When orthorhombic C2HfN4 (space group Pbcn, orthorhombic) is calculated with r2SCAN, the net magnetization is 0.00 Bohr magnetons per atom.

We ran r2SCAN on tetragonal K2SnTe4Zn (space group I-42m, tetragonal) and found that its net magnetization is 0.00 Bohr magnetons per atom.

We ran r²SCAN+rVV10 on Cs8Cu16PtV7Se32 (space group P1) (remark: the magnetic order is undecided) and found that its net magnetization is 0.02 Bohr magnetons per atom.

When Ce3Mn4Pb4 (space group Immm) is calculated with r2SCAN (remark: the magnetic order is undecided), the net magnetization is 0.10 Bohr magnetons per atom.

When trigonal O6Ti2W (space group P-31m, trigonal) is calculated with r²SCAN+U+rVV10, the net magnetization is 0.22 Bohr magnetons per atom.

We ran r²SCAN+rVV10 on cubic CSi7 (space group P-43m, cubic) and found that its net magnetization is 0.00 Bohr magnetons per atom.

We ran r²SCAN+rVV10 on hexagonal AgRa (space group P6_3/mmc, hexagonal) and found that its net magnetization is 0.00 Bohr magnetons per atom.

When orthorhombic Ir5Rh (space group Cmmm, orthorhombic) is calculated with r2SCAN, the net magnetization is 0.00 Bohr magnetons per atom.

When trigonal I3La4S2 (space group P-3m1, trigonal) is calculated with r²SCAN+rVV10, the net magnetization is 0.00 Bohr magnetons per atom.

We ran r2SCAN on tetragonal Ni2PtV (space group I4/mmm, tetragonal) and found that its net magnetization is 0.00 Bohr magnetons per atom.

When cubic GaNi2V (space group Fm-3m, cubic) is calculated with r2SCAN, the net magnetization is 0.00 Bohr magnetons per atom.

When chalcopyrite AgGaSe2 is calculated with HSE06, the net magnetization is 0.00 Bohr magnetons per atom.

We ran r2SCAN on triclinic Cu7LiNi4 (space group P-1, triclinic) and found that its net magnetization is 0.00 Bohr magnetons per atom.

We ran r2SCAN on double perovskite Ba2NbO6Sc and found that its net magnetization is 0.00 Bohr magnetons per atom.

When hexagonal CrS6Ta3 (space group P6_322, hexagonal) is calculated with r2SCAN, the net magnetization is 0.30 Bohr magnetons per atom. In experiments on it, the saturation moment per atom is 0.28 μB (magnetometry).

We ran r2SCAN on Lu2Co12P7 (space group P-6) and found that its net magnetization is 0.30 Bohr magnetons per atom. Experiment gives Lu2Co12P7 (P-6) a saturation moment per atom of 0.19 μB.

We ran r²SCAN+rVV10 on CuHg2Te3 (space group Imm2) and found that its net magnetization is 0.00 Bohr magnetons per atom.

When LiBeAs (space group P4/nmm) is calculated with r²SCAN+rVV10, the net magnetization is 0.00 Bohr magnetons per atom.

When Hf2Ni2Pd (space group I4/mmm) is calculated with r2SCAN, the net magnetization is 0.00 Bohr magnetons per atom.

When monoclinic Cd3Hg8RhS4Te8 (space group Cm, monoclinic) is calculated with r²SCAN+rVV10, the net magnetization is 0.00 Bohr magnetons per atom.

We ran r2SCAN on LiNiBi2 (space group P-3m1) and found that its net magnetization is 0.00 Bohr magnetons per atom.

When BaNd2ZnO5 (space group I4/mcm) is calculated with r²SCAN+rVV10 (remark: 4f moments left out), the net magnetization is 0.00 Bohr magnetons per atom.

When PtAg8 (space group I4/mmm) is calculated with r2SCAN, the net magnetization is 0.00 Bohr magnetons per atom.

When hexagonal Ge3NdV (space group P6_3/mmc, hexagonal) is calculated with r2SCAN (remark: 4f moments left out), the net magnetization is 0.00 Bohr magnetons per atom.